compound & symmetry & case & functional & remark & result & experimental value \\
\hline
rhombohedral NiTiSi4 & R-3m & - & PET-OMat-S (machine-learned potential) & - & elastic constant C44 88.75 GPa & - \\
α-CsCl(110) surface & - & film thickness 23.0 Å & PBEsol & - & calculated smallest direct gap 4.555 eV & bulk CsCl (Pm-3m): band gap 8.3 eV \\
monoclinic ZnPbS2(010) surface & Cm & film thickness 3.8 Å & RPBE & doubtful: the cells may differ in a second way, such as a distortion that only some of them made, so their differences needn't come from the stated change & ionization energy 5.4 eV & - \\
tetragonal AuKCl4(100) surface & I4/mcm & film thickness 10.6 Å & HSE06@PBE & - & calculated band gap 2.9 eV & - \\
hexagonal MnSb(11-20) surface & P63/mmc & film thickness 4.0 Å & PBEsol & - & mean distance to the nearest neighbour 2.596 Å; distance between the film's outermost nuclei 2.753 Å; shortest distance between two atoms 2.596 Å & - \\
cubic CaB6(110) surface & Pm-3m & film thickness 8.8 Å & LDA & doubtful: it includes the strain energy of another functional's geometry & surface energy 3.2 J/m² & - \\
Si2CGe & P3m1 & neutral Ge vacancy (site 1 of 2), 32-atom cell & BLYP & - & density of states within about 0.4 eV of the Fermi level 0.158 states/eV per atom & - \\
hexagonal TaN & P-6m2 & neutral interstitial B atom, 36-atom supercell at -2.4% equibiaxial strain parallel to (0001), N-rich growth conditions & SevenNet-0 (machine-learned potential) & - & formation energy 2.5 eV & - \\
MnP-type NiGe(010) surface & - & film thickness 3.5 Å & PBEsol & - & density of states within about 0.2 eV of the Fermi level 0.688 states/eV per atom & - \\
tetragonal Co2LaC2 & I4/mmm & - & PBE & - & density of states within about 0.4 eV of the Fermi level 0.491 states/eV per atom & - \\
rhombohedral AlInO3 & R3c & - & SevenNet-0+D3(BJ) (machine-learned potential) & - & bulk modulus 170 GPa & - \\
MoReS3Se & P3m1 & Sb substituting for Se, under -3% of biaxial strain in the (0001) plane, 1 in 4 & PBE+D3(BJ) & - & lattice constant a 3.041 Å; lattice constant c 12.66 Å; mean distance from the doped site to its 3 nearest neighbours 2.813 Å; change in volume per atom 0.317 % & - \\
LiAlO2 & P41212 & - & MACE-MPA-0 (machine-learned potential) & - & volume 11 Å³ per atom & volume 10.52 Å³/atom (diffraction) \\
GaAlSb2 & R3m & (11-20) surface, 4.4 Å film & PBE0@PBE & - & ionization energy 5.7 eV & - \\
orthorhombic AlLiBr4 & Cmmm & neutral Al-site vacancy, 48 atoms/cell & PBEsol & doubtful: the moment doesn't fit the electron count, so bands are partly filled on this k-mesh & calculated widest gap near the Fermi level 2.537 eV; calculated gap between filled and empty levels 0.000 eV & - \\
GaAlO3 & - & (100) film, about 12 Å thick (on the ordered crystal's own axes) & HSE06@PBE & - & calculated band gap 5.0 eV & - \\
rhombohedral Ga7P4Sb3 & R3 & - & PBE & - & elastic Debye temperature 329.3 K; hole mass (harmonic mean over directions) 0.104 m_e & - \\
orthorhombic InAlCdO4 & Imma & - & revTPSS & doubtful: it includes the strain energy of another functional's geometry & energy of mixing from CdIn2O4 and CdAl2O4 in the Fd-3m structure 31.53 meV/atom & - \\
trigonal Sc2Ge2S5 & P-3m1 & - & LDA & - & electron effective mass 0.35 electron masses & - \\
MgPb & Pmma & - & r2SCAN+rVV10 & - & calculated band gap 0.0 eV & - \\
zinc-blende GaN & - & - & PET-OMat-S (machine-learned potential) & - & volume 12 Å³ per atom & GaN (P63mc): volume 11.52 Å³/atom (diffraction) \\
3R-MoTe2 & R3m & sheet, 4 layers & rev-vdW-DF2 & - & calculated smallest direct gap 0.908 eV & bulk MoTe2 (P63/mmc): smallest direct gap 1.06 eV (spectroscopic ellipsometry) \\
tetragonal WZrTe8 & P422 & - & PBEsol & - & formation energy -0.3 eV per atom & - \\
SnSi5 & P3m1 & neutral Sn vacancy, 24-atom cell & PBEsol & doubtful & net spin moment of the cell 0.294 μB; largest spin moment on one atom 0.024 μB & - \\